Computed values

C2N2S2Se (Pnma, orthorhombic), at 0.5 GPa by N12 → hole effective mass (harmonic mean over directions) 2.379 m_0
C4H4I2HgN2 (C2/c, monoclinic) by MACE-MPA-0 (machine-learned potential) (remark: doubtful: it includes the strain energy of another functional's geometry) → enthalpy of formation -0.1 eV per atom
Zn2CdMgTe4 (I-4m2, tetragonal) by PBEsol+U → density of states within about 0.2 eV of the Fermi energy 0.465 states/eV per atom
SnGeO2 (Pc), +1% biaxial strain in the (010) plane by DD-RSH-CAM → strong-absorption edge at α = 10 × 10⁴ cm⁻¹ 3.927 eV, reflectivity R(λ = 589 nm) 17.45 %, n(589 nm) 2.435, extinction coefficient k at 589 nm 0.000, n(193 nm) 1.764, extinction coefficient k at 193 nm 1.218
In2Ta3Zr3 (I4mm, tetragonal) by DFT (PBEsol) → enthalpy of formation -0.1 eV per atom
Ga2CS (I-42d, tetragonal) by SevenNet-l3i5 (machine-learned potential) → bulk modulus 91 GPa
D019 Co3Mo (P6_3/mmc, hexagonal) by TM → density of states within about 0.2 eV of the Fermi energy 0.728 states/eV per atom, spin polarisation near the Fermi level 3.56 %, maximum spin magnetic moment on a single atom 0.485 μ_B
K2TiBr4I2 (C2/m), at 1.5 GPa by r2SCAN meta-GGA → strong-absorption edge at α = 10 × 10⁴ cm⁻¹ 1.632 eV, reflectivity R(λ = 589 nm) 19.30 %, n(589 nm) 2.076, extinction coefficient k at 589 nm 0.910, n(193 nm) 1.856, extinction coefficient k at 193 nm 0.315
B2 SnTe by RPA@r2SCAN → enthalpy of formation 0.0 eV per atom [lab value: SnTe (Fm-3m): formation enthalpy = -60.7 kJ/mol (298 K)]
CdCa2SeO6 (Fm-3m, cubic) by r2SCAN meta-GGA → electron effective mass 0.27 m_0
NbHfF6 (Fm-3m, cubic) by WC (remark: doubtful: a missing or small moment may come from starting with too little spin, or none) → cell volume per atom 18 Å^3/atom
Ni2WTaHf2Si6 (Cm, monoclinic) by DFT (PBEsol) → enthalpy of formation -0.5 eV per atom
SnTiPb2O6 (P4/mmm, tetragonal) by DFT (PBEsol) → cell volume per atom 13 Å^3/atom
UGa (Cmmm), started as Cmcm by MACE-MPA-0 (machine-learned potential) → cell volume per atom 20 Å^3/atom [lab value: UGa (Cmcm): volume = 21.03 Å³/atom (diffraction)]
Cu3Au-type Pt3Mn by RPA@PBEsol (remark: doubtful: it includes the strain energy of another functional's geometry) → enthalpy of formation -0.5 eV per atom
Na2HCl (P4/mmm) by DFT (PBEsol) → hole effective mass (harmonic mean over directions) 1.244 m_0, VRH shear modulus G 16.10 GPa, Hill Young's modulus EH 39.62 GPa, elastic constant C11 45.93 GPa, elastic constant C12 17.61 GPa
SnNiAg2 (P4/nmm, tetragonal) by PET-OMat-S (machine-learned potential) (remark: without LO-TO splitting) → top zone-centre optical mode 186 cm-1
baddeleyite TiO2 by PET-OMAD-S (machine-learned potential) → bulk modulus 199 GPa [lab value: bulk modulus = 290 GPa (powder, high-pressure X-ray diffraction)]
CoGaF6 (R-3, rhombohedral) by PET-OMat-S (machine-learned potential) → cell volume per atom 12 Å^3/atom
Sb3AsSeS2 (Cm, monoclinic) by PET-OMat-S (machine-learned potential) (remark: doubtful: it includes the strain energy of another functional's geometry) → enthalpy of formation 0.0 eV per atom
Ga2Si2Se7 (C2/m, monoclinic) by SevenNet-0 (machine-learned potential) → bulk modulus 27 GPa
Ti2GaCuSe6 (R3, rhombohedral) by DFT (PBEsol) → enthalpy of formation -0.7 eV per atom
Si-V, started as Cmcm by DFT (PBEsol) (remark: doubtful: differences from other cells or methods may come from unequal k-meshes, smearings or other settings) → reflectivity R(λ = 589 nm) 71.05 %, n(589 nm) 5.026, extinction coefficient k at 589 nm 5.755 [lab value: Si (phase not stated): refractive index = 3.418 (single crystal, at 299792 nm, at 1 THz, float-zone, high resistivity)]
C8O4Se2 (Pnnm, orthorhombic), at 2 GPa by HSE06+D3 → calculated bandgap energy 2.0 eV